ScBi2AlO6 (R-3); GGA-PBEsol; volume per atom: 12.1 A^3/atom
PdPt2Ni3Si6 (P4mm); SevenNet-l3i5 (machine-learned potential); volume per atom: 13.1 A^3/atom
La4BiSb3 (Pm-3m), -0.75% uniaxial strain along [001]; r²SCAN; volume per atom: 35.5 A^3/atom
rhombohedral ZrHfSiN (R3m); PET-MAD-S 1.6 (machine-learned potential); volume per atom: 15.3 A^3/atom
monoclinic Si$_3$CO$_8$ (C2); SevenNet-0+D3(BJ) (machine-learned potential); volume per atom: 11.6 A^3/atom
hexagonal WMoN$_2$ (P6$_3$/mmc), (0001) biaxial strain, ε = +1.5%; r²SCAN; volume per atom: 10.3 A^3/atom
half-Heusler LiAlGe; DFT-LDA; volume per atom: 17.3 A^3/atom [observed: volume 17.81 Å³/atom (293 K, diffraction)]
InGaAlN3 (Cm), +1% uniaxial strain along [100]; GGA-PBE; volume per atom: 12.8 A^3/atom
monoclinic LiYO$_2$ (P2$_1$/c), -1.2% strain applied along the [010] axis; PET-OMAD-S (machine-learned potential); volume per atom: 12.7 A^3/atom [observed: unstrained LiYO2 (P21/c): volume 12.87 Å³/atom (diffraction)]
BaGaBO3H2 (P63/m); SevenNet-l3i5+D3(BJ) (machine-learned potential); volume per atom: 12.3 A^3/atom
wurtzite zinc monosulfide, hexagonal wurtzite as starting point; optB88-vdW; volume per atom: 20.1 A^3/atom [observed: volume 19.81 Å³/atom (diffraction)]
MnFePtPd (Cmmm), +1% biaxial strain in the (001) plane; GGA-PBEsol; volume per atom: 14.0 A^3/atom